[DFT (PBEsol)] Mo6W5Ru [Immm]: volume = 15.4 Å³ per atom
[MACE-MPA-0 (machine-learned potential)] rhombohedral V₄Mo₃ [R3̄m, no. 166]: volume = 14.4 Å³ per atom
[r2SCAN meta-GGA] orthorhombic Au₆CdAs [Pmm2, no. 25]: volume = 18.0 Å³ per atom
[SevenNet-0 (machine-learned potential)] monoclinic Ag₂HgSnS₃Se [Pm, no. 6]: volume = 26.9 Å³ per atom
[DFT (PBEsol)] trigonal MgCu₅S₅Se [P3m1, no. 156]: volume = 18.1 Å³ per atom
[DFT (PBEsol)] monoclinic Li₂PbGeS₃Se [Cm, no. 8]: volume = 21.1 Å³ per atom
[SevenNet-l3i5 (machine-learned potential)] rhombohedral GeSi₇ [R3̄m, no. 166], +0.8% (0001) biaxial strain: volume = 23.6 Å³ per atom
[HSE06 hybrid DFT] hexagonal hafnium monoxide [P6̄2m, no. 189], -1% strain applied along the [112̄0] axis: volume = 12.4 Å³ per atom
[rVV10] orthorhombic C₄H₃IN₂ [Pnma, no. 62]: volume = 13.0 Å³ per atom
[r2SCAN meta-GGA] Al5N2P2Sb [I-4m2]: volume = 16.9 Å³ per atom
[BEEF-vdW] orthorhombic LaRuC₂ [Cmcm, no. 63]: volume = 14.5 Å³ per atom
[r²SCAN+rVV10] rhombohedral Hf₃Zr₃PtLi [R3, no. 146]: volume = 20.2 Å³ per atom
[PET-MAD-S 1.6 (machine-learned potential)] orthorhombic BaSrPdAg₃Ga₄ [I2₁2₁2₁, no. 24], +3% strain applied along the [001] axis: volume = 22.3 Å³ per atom
[r2SCAN meta-GGA] tetragonal Hf₃B₂ [P4/mbm, no. 127]: volume = 14.5 Å³ per atom
[r²SCAN+rVV10] CuGa2Te4 [Ama2]: volume = 28.7 Å³ per atom
[r²SCAN+SOC] monoclinic SrHg₂Sn₂ [P2₁/m, no. 11]: volume = 28.2 Å³ per atom
[r²SCAN+D3(BJ)] monoclinic C₃H₃BrN₂O₃ [P2₁/m, no. 11]: volume = 11.7 Å³ per atom
[PET-OMAD-S (machine-learned potential)] orthorhombic Cd₄SnSe₂Te₃ [Imm2, no. 44]: volume = 25.8 Å³ per atom
[PBEsol+D3(BJ)] CH4N2O [P21212], at 1 GPa: volume = 7.5 Å³ per atom
[HSE06 hybrid DFT] LiGeBiSe3 [P3m1], P3m1 order with 33% unlike pairs: volume = 23.8 Å³ per atom
[DFT (PBEsol)] monoclinic PdTi₂Te₄ [C2/m, no. 12]: volume = 23.0 Å³ per atom
[MACE-MPA-0 (machine-learned potential)] trigonal Y₃PtCd₂ [P3̄m1, no. 164]: volume = 24.4 Å³ per atom
[DFT (PBEsol)] orthorhombic MgCd₃O₄ [Cmmm, no. 65], Cmmm-type ordering: volume = 12.1 Å³ per atom
[DFT (PBEsol)] rhombohedral Y₂Zn₁₇ [R3̄m, no. 166], +2.4% (0001) biaxial strain: volume = 15.7 Å³ per atom [observed: unstrained Y2Zn17 (R-3m): volume 16.07 Å³/atom (diffraction)]
[HSE06+D3] As2S3 [P-1], +1.5% uniaxial strain along [010]: volume = 25.9 Å³ per atom [observed: unstrained As2S3 (P-1): volume 24.42 Å³/atom (diffraction)]
[DFT-LDA] SrPdBr6 [R-3], +2% uniaxial strain along [1-100]: volume = 27.7 Å³ per atom
[DFT (PBEsol)] wurtzite-stannite MgCu₂SiSe₄, +4.5% (010) biaxial strain: volume = 22.7 Å³ per atom [observed: unstrained MgCu2SiSe4 (Pmn21): volume 21.98 Å³/atom (293 K, diffraction)]
[DFT (PBEsol)] orthorhombic Ba₂Hf₁₃O₂₂ [Cmce, no. 64]: volume = 12.9 Å³ per atom
[DFT-LDA] rhombohedral SrSn₂Sb₂ [R3̄m, no. 166]: volume = 30.8 Å³ per atom
[mBEEF] tetragonal Ca₂Ir₃As₄ [P4mm, no. 99]: volume = 18.8 Å³ per atom
[HSE06 hybrid DFT] triclinic Zr₂CrWTa₄C₈ [P1̄, no. 2], -1.5% (001) biaxial strain: volume = 10.9 Å³ per atom
[rVV10] rhombohedral W₂S₃Se [R3m, no. 160], -2.4% (0001) biaxial strain: volume = 18.6 Å³ per atom